First-principles data

1. TaSi3C2Ge2 [Pm, no. 6], ε_[100] = +1.6%, uniaxial: DFT-PBE density of states within about 0.2 eV of the Fermi energy 0.180 states/eV per atom
2. LaScO3 [R-3c, no. 167], at 2 GPa: DFT-PBEsol atomic volume 12.9 Å3/atom; vs lab value: LaScO3 (Pnma) at ambient pressure: volume = 13.31 Å³/atom (diffraction)
3. TaNb3N4 [P3m1], at 9 GPa: PW91 density of states within about 0.2 eV of the Fermi energy 0.519 states/eV per atom
4. Mn3AlC [Pm-3m, no. 221], at 2.5 GPa: DFT-PBE net magnetization 0.80 μB/atom; vs lab value: Mn3AlC (Pm-3m) at ambient pressure: saturation moment per atom = 0.726 μB (powder, 77 K, Faraday balance)